Simulation summary

Compound; Space group; Case; Theory; Remark; Result; observed
Mn; #229; -; DFT-r2SCAN; not the ground state; largest spin moment on one atom 1.117 μB; Mn (γ): ordered moment 2.4 μB (for Mn, antiferromagnetic)
Ga3AlN2As2; #35; ε_biax = +1% in the (001) plane; DFT-PBEsol; -; volume 16.3 Å³/atom; -
ordered MoS1.5Se0.5; -; two-dimensional crystal, in-plane strain: +2%, biaxial; DFT-PBE; doubtful; ionization energy 5.88 eV; -
MnCo3; #123; -; r2SCAN+rVV10; -; "density of states within about 0.2 eV of the Fermi level 0.759 states/eV per atom; mean Fermi velocity 2.909 10⁵ m/s; spin polarisation near the Fermi level -64.71 %; largest spin moment on one atom 3.317 μB"; Co0.75Mn0.25 (alloy, Fm-3m): ordered moment 0.6 μB (for Co, average moment)
VTiCN; #123; +1.2% shear, axes [001] and [110]; GFN1-xTB (tight binding); -; "energy relative to the unstrained cell 0.483 meV/atom; shear stress 1.429 GPa"; -
Sb2RuCoO6; #99; -; r2SCAN+rVV10; -; "density of states within about 0.2 eV of the Fermi level 0.459 states/eV per atom; spin polarisation near the Fermi level -60.76 %; largest spin moment on one atom 2.744 μB"; -
AuCuAl4; Cccm; +2.4% uniaxial strain along [100]; DFT-PBEsol; -; "longest distance from Cu to its first shell of neighbours 2.644 Å; mean transverse strain -0.837 %"; -
BaPdNiAs2; #119; ε_biax = -0.5% in the (110) plane; DFT-PBEsol; -; volume 20.4 Å³/atom; -
Ru3Ir; Imm2; -0.8% biaxial strain in the (100) plane; CHGNet 0.3.0 (machine-learned potential); -; volume 14.0 Å³/atom; -
W2CrAlN2; #99; -; DFT (LDA); -; density of states within about 0.2 eV of the Fermi level 0.600 states/eV per atom; -
KSnAs; #186; -; PET-OMAD-S+D3(BJ) (machine-learned potential); -; "shear modulus (Hill average) 18.62 GPa; Young's modulus (Hill average) 46.73 GPa; elastic constant C11 57.01 GPa; elastic constant C12 20.96 GPa; elastic constant C13 21.27 GPa; elastic constant C33 45.98 GPa"; -
demicheleite-(Br) (BiSBr); -; uniaxial ε_[010] = +3.6%, ε_⊥ = 0; r2SCAN+rVV10; -; mean electron mass 0.44 m_e; -
Ag3Cu2NiSn2; #25; -1.5% biaxial strain in (010), no Poisson relaxation; DFT (LDA); -; "density of states within about 0.2 eV of the Fermi level 0.330 states/eV per atom; mean in-plane stress, positive in tension -4.809 GPa"; -
Sc3In3AlN7; #8; -; PW91; -; calculated band gap 1.34 eV; -
WMo3Si8; C2/m; +1.6% biaxial strain in the (001) plane; DFT-r2SCAN; -; volume 13.7 Å³/atom; -
ordered GaP0.5As0.5; #31; -; MACE-MPA-0 (machine-learned potential); without LO-TO splitting; top optical phonon 343 cm-1; -
ScIn2AlO6; #146; +1% [0001] uniaxial strain; RPBE; -; mean electron mass 0.34 m_e; -
AuIn3; #139; -; RPBE+D3; doubtful: it includes the strain energy of another functional's geometry; energy of formation -0.01 eV/atom; -
ScTiO3; #160; -; AM05; -; density of states within about 0.2 eV of the Fermi level 0.466 states/eV per atom; -
LiNbCl6; #148; -; DFT-PBE; -; bulk modulus 14 GPa; -
Tl3TaSe4; #217; -; DFT-PBE; -; "density 7.044 g/cm³; mean distance to the nearest neighbour 2.745 Å; lattice constant a 8.059 Å; mean distance from the Ta site to its 4 nearest neighbours 2.417 Å"; -
Pd2CoNi; #225; pressure: 6 GPa; DFT-PBE; -; net moment 0.84 μB/atom; -
ordered Al0.75In0.25P; #215; fixed InGa3P4 cell; DFT (LDA); -; calculated band gap 1.65 eV; -
AuAg9In2; #65; ε_biax = +1.2% in the (001) plane; DFT-PBE; -; "lattice constant a 6.013 Å; lattice constant b 18.05 Å; lattice constant c 4.131 Å; density 10.35 g/cm³; mean distance to the nearest neighbour 2.954 Å; shortest distance from Au to its first shell of neighbours 2.936 Å"; -
Fe9CoPtPd; #6; -1.6% [001] uniaxial strain; DFT-PBEsol; -; volume 11.9 Å³/atom; -
YScSi2O7; #15; C2 ordering, 33% unlike pairs; HSE03; doubtful: it includes the strain energy of another functional's geometry; energy relative to the C2 order with 100% unlike pairs 17.96 meV/atom; -
Sn2GeSiO8; #82; -; MACE-MPA-0+D3(BJ) (machine-learned potential); -; "shear modulus (Hill average) 58.52 GPa; Young's modulus (Hill average) 160.7 GPa; elastic constant C11 385.8 GPa; elastic constant C12 208.0 GPa; elastic constant C13 145.1 GPa; elastic constant C33 228.0 GPa"; -
CuSi3; #187; -; DFT-PBEsol; -; volume 13.2 Å³/atom; -
Be3MgO4; #6; -; DFT (LDA); -; bulk modulus 192 GPa; -
K3Cu3As2; #166; ε_biax = +1.5% in the (0001) plane; DFT-PBE; -; mean electron mass 0.44 m_e; -
ReGa2; #194; -; DFT-PBEsol; -; "density of states within about 0.2 eV of the Fermi level 0.347 states/eV per atom; Drude plasma energy (mean over directions) 3.641 eV; Drude plasma energy (in the basal plane) 3.818 eV; Drude plasma energy (along c) 3.258 eV; resistivity times mean free path, ρλ (mean over directions) 18.15 10⁻¹⁶ Ω m²; resistivity times mean free path, ρλ (in the basal plane) 17.20 10⁻¹⁶ Ω m²"; -
ordered In0.5Al0.5N; #156; ε_biax = +2% in the (10-10) plane; PET-MAD-S 1.6 (machine-learned potential); -; volume 13.2 Å³/atom; -